DFT results

Q: What does r2SCAN+rVV10 give for HgCd4S5 (space group R3m)?
A: The bulk modulus is 63 GPa.

Task: estimate the r2SCAN meta-GGA result for wurtzite CdS.
Answer: bulk modulus 60 GPa
In the lab, it shows a bulk modulus of 60.7 GPa.

Task: estimate the r2SCAN meta-GGA result for tetragonal Bi1 Pd6 Sc1 (space group P4/mmm).
Answer: bulk modulus 151 GPa

Q: What does r2SCAN+rVV10 give for MgHg4Te5 (space group I-4m2)?
A: The bulk modulus is 42 GPa.

Task: estimate the r2SCAN meta-GGA result for rhombohedral Li2 Mg3 Si2 (space group R3m).
Answer: bulk modulus 52 GPa

Task: estimate the r2SCAN meta-GGA result for orthorhombic As1 Mg1 P1 Si1 (space group I2_12_12_1).
Answer: bulk modulus 72 GPa

Task: estimate the r2SCAN meta-GGA result for cubic Co6 Cu1 Y12 (space group Im-3).
Answer: bulk modulus 50 GPa

Q: What does GGA-PBEsol give for cubic Re1 Ti1 (space group Pm-3m)?
A: The bulk modulus is 246 GPa.

Task: estimate the r2SCAN meta-GGA result for orthorhombic Ba3 Rh1 (space group Immm).
Answer: bulk modulus 12 GPa

Task: estimate the r2SCAN meta-GGA result for CaSc2O (space group R-3m).
Answer: bulk modulus 62 GPa

Q: What does r2SCAN meta-GGA give for orthorhombic Dy1 Ge1 Ni1 (space group Pnma)?
A: The bulk modulus is 114 GPa.

Task: estimate the r2SCAN meta-GGA result for monoclinic Al1 Ga1 O8 P2 (space group C2).
Answer: bulk modulus 15 GPa
When Al0.5Ga0.5PO4 (alloy, C2221) is measured, the bulk modulus is 19 GPa (synchrotron X-ray diffraction in a diamond anvil cell).